Within HSE, Rb2Sb2STe2Se (P1, triclinic) (remark: doubtful: it includes the strain energy of another functional's geometry) is found to have an energy of mixing from Rb2Sb2SSe3 and Rb2Sb2STe3 in the P1 structure of 14.66 meV/atom.

Within HSE06+BSE, zinc-blende magnesium selenide (+1.2% isotropic strain within the (001) plane) is found to have a refractive index at 589 nm with excitons of 2.441. In experiments on unstrained MgSe (rock salt, Fm-3m), the refractive index is 2.44 (at 589 nm).

Rh3Pt (Cmmm) was studied in HSE, where its theoretical band gap equals 0.00 eV.

Be2SnSiP4 (I-4, tetragonal) (+1% isotropic strain within the (001) plane) was studied in r²SCAN, where its lattice constant a equals 5.315 Å, its lattice constant c equals 10.46 Å, its density equals 3.245 g/cm³, its mean distance to the nearest neighbour equals 2.239 Å, its shortest distance from P to its first shell of neighbours equals 2.182 Å and its longest distance from P to its first shell of neighbours equals 2.496 Å.

Within HSE06+D3(BJ), ZrSSe (P3m1) (+2% biaxial strain in the (0001) plane) is found to have a theoretical smallest direct gap of 1.983 eV.

YTlSSe (P-6m2) (-2.4% uniaxial strain along [0001]) was studied in LC-ωPBE, where its theoretical band gap equals 5.92 eV.

Cs2PbCl6 (caesium hexachloroplumbate(IV)) (P-3m1, trigonal) was studied in HSE, where its volume equals 34.2 Å³ per atom. Experiment gives Cs2PbCl6 (Fm-3m) a volume of 31.39 Å³/atom (diffraction).

Within HSEsol, KAg2PTe4 (I-42m, tetragonal) is found to have a theoretical band gap of 0.71 eV.

Within r²SCAN, ScAlCO (P6_3mc, hexagonal) (-1.6% [1-100] uniaxial strain) is found to have a mean transverse strain of 0.318 %.

HfMoN (P4/nmm) was studied in PET-MAD-S 1.6 (machine-learned potential), where its shear modulus (Hill average) equals 154.9 GPa, its Young's modulus (Hill average) equals 381.1 GPa, its elastic constant C11 equals 432.2 GPa, its elastic constant C12 equals 155.2 GPa, its elastic constant C13 equals 134.0 GPa and its elastic constant C33 equals 411.2 GPa.

Au2Sn (I4/mcm, tetragonal) was studied in MS-PBEl (remark: doubtful), where its density of states within about 0.2 eV of the Fermi level equals 0.314 states/eV per atom.

Within DFT-LDA, Sn2Si7Ge (Cm) (remark: doubtful: it includes the strain energy of another functional's geometry) is found to have a formation energy of 0.09 eV per atom.

Na4AgCl5 (R-3m, rhombohedral) was studied in optPBE-vdW, where its lowest optical phonon at the zone centre (negative if imaginary) equals 45.36 cm⁻¹.

BaSrCa2Bi2O (I4mm, tetragonal) was studied in GGA-PBEsol, where its electron effective mass equals 0.13 electron masses.

Cu2PdSn (P4/mmm, tetragonal) was studied in vdW-DF-cx (remark: doubtful: it includes the strain energy of another functional's geometry), where its energy of mixing from Pd3Sn and Cu3Sn in the Pm-3m structure equals -30.03 meV/atom.

Within r²SCAN, CdSbS2Br (C2/m) is found to have a mean distance from Sb to its 5 nearest neighbours of 2.747 Å.

Within rigid-ion Morse (force field), cubic perovskite magnesium metastannate is found to have a volume of 12.8 Å³ per atom.

Si4GeSn3 (Cmm2, orthorhombic) was studied in DFT-LDA, where its density of states within about 0.2 eV of the Fermi level equals 0.024 states/eV per atom, its shear modulus (Hill average) equals 44.38 GPa, its Young's modulus (Hill average) equals 109.7 GPa, its Poisson's ratio (Hill average) equals 0.236, its Vickers hardness (empirical estimate) equals 6.701 GPa and its longitudinal speed of sound in a polycrystal equals 5.280 km/s.

Within MACE-MPA-0 (machine-learned potential), AuAg2In (I4/mmm, tetragonal) (remark: without LO-TO splitting) is found to have a highest zone-center phonon of 132 cm⁻¹.

Within GGA-PBEsol, InGa4PAs4 (R3m, rhombohedral) (under an applied pressure of 2 GPa) is found to have a volume of 22.6 Å³ per atom.

MgZn7S4O4 (Cm, monoclinic) was studied in r²SCAN, where its formation energy equals -1.36 eV per atom.

BaMg2S3 (P-3m1, trigonal) was studied in OFR2, where its electron effective mass equals 0.50 electron masses.

CsCdGaCl6 (P312, trigonal) was studied in r²SCAN+SOC, where its formation energy equals -1.57 eV per atom.

Within PET-OMAD-S (machine-learned potential), half-Heusler HfPtGe is found to have a longitudinal speed of sound in a polycrystal of 4.248 km/s, a transverse speed of sound in a polycrystal of 2.121 km/s and an elastic Debye temperature of 265.6 K.